DFT results

With PBEsol0, we obtain for the point defect Bᵢ[0] in Mg₃BN₃ (#123) (56-atom supercell) (remark: doubtful) a calculated largest E_g near the Fermi energy of 1.625 eV. With DFT-PBEsol, we obtain for kesterite Cu₂ZnSnS₄ (remark: doubtful) a calculated largest E_g near the Fermi energy of 0.210 eV. With GW (G₀W₀@r2SCAN), we obtain for the point defect Pd(Ge) in α-cristobalite GeO₂ (1/8 substitution) a calculated largest E_g near the Fermi energy of 2.616 eV and a calculated E_LUMO − E_HOMO of 2.616 eV. In experiments on undoped GeO2 (rutile, P42/mnm), the band gap is 4.68 eV. Calculations on a neutral U vacancy in UCaO4 (R-3m) (24-atom cell) with DFT-HSE06 (remark: doubtful) yield a calculated largest E_g near the Fermi energy of 0.922 eV. Calculations on the point defect Ga(Ge) (site 1 of 2) in Hf₃Ge₃N₈ (#5) (1/6 substitution) with DFT-r2SCAN yield a calculated largest E_g near the Fermi energy of 2.237 eV and a calculated E_LUMO − E_HOMO of 0.000 eV. Calculations on Ge substituting for P (site 4 of 5) in In4Al4P5Sb3 (Pm) (1 in 10) with DFT-HSE06 yield a calculated largest E_g near the Fermi energy of 0.592 eV and a calculated E_LUMO − E_HOMO of 0.000 eV. With DFT-HSE06, we obtain for the point defect S(O) (site 3 of 3) in La₃BiO₃ (#12) (8.33% S substitution) a calculated largest E_g near the Fermi energy of 0.994 eV and a calculated E_LUMO − E_HOMO of 0.994 eV. Calculations on the point defect Ti(Bi) (6-fold site) in MnBi₂Te₄ (#2) (1/8 substitution) with r2SCAN0 (remark: not the ground state; doubtful: the cell isn't fully relaxed) yield a calculated largest E_g near the Fermi energy of 2.022 eV, a calculated E_LUMO − E_HOMO of 2.022 eV, a net magnetic moment of the simulation cell (spin only) of 21 Bohr magnetons and a largest local magnetic moment (spin contribution) of 4.722 Bohr magnetons. Experiment gives undoped MnBi2Te4 (R-3m) a band gap of 0.17 eV (single crystal, 30 K, infrared interband onset). With DFT-PBEsol, we obtain for the point defect Pb(Ta) in monoclinic LaTaO₄ (12.5% Pb substitution) (remark: doubtful: the moment doesn't fit the electron count, so bands are partly filled on this k-mesh) a calculated largest E_g near the Fermi energy of 2.798 eV and a calculated E_LUMO − E_HOMO of 0.000 eV. Calculations on chalcopyrite AgAlS₂ with HISS yield a calculated largest E_g near the Fermi energy of 3.772 eV and a calculated E_LUMO − E_HOMO of 3.772 eV. Measurements on AgAlS2 (I-42d) find a band gap of 3.19 eV (single crystal, 300 K, thermoreflectance). With DFT-HSE06, we obtain for MgZn₃W₄O₁₆ (#3) a calculated largest E_g near the Fermi energy of 4.590 eV and a calculated E_LUMO − E_HOMO of 4.590 eV. With DFT-PBEsol, we obtain for the point defect Liᵢ[0] in Cs₂ZrBr₅I (#107) (36-atom supercell) a calculated largest E_g near the Fermi energy of 2.251 eV and a calculated E_LUMO − E_HOMO of 0.000 eV. With DFT-HSE06, we obtain for the point defect Au(Al) in alpha-Al₂O₃ (#167) (1/16 substitution) a calculated largest E_g near the Fermi energy of 3.204 eV, a calculated E_LUMO − E_HOMO of 2.520 eV, a net magnetic moment of the simulation cell (spin only) of 2 Bohr magnetons and a largest local magnetic moment (spin contribution) of 0.932 Bohr magnetons. Measurements on undoped Al2O3 (hR10, R-3c) find a band gap of 8.7 eV (ceramic, >99% purity). With r2SCAN+D3(BJ)-ATM, we obtain for the point defect Ge(P) (site 1 of 2) in MgSb₂P₂O₁₀ (#1) (1/6 substitution) a calculated largest E_g near the Fermi energy of 1.315 eV and a calculated E_LUMO − E_HOMO of 0.546 eV. Calculations on K₃NaAu₂Bi₂ (#6) with optB88-vdW yield a calculated largest E_g near the Fermi energy of 0.666 eV and a calculated E_LUMO − E_HOMO of 0.666 eV. With HISS, we obtain for ScInAl₂N₄ (#12) a calculated largest E_g near the Fermi energy of 3.922 eV and a calculated E_LUMO − E_HOMO of 3.922 eV.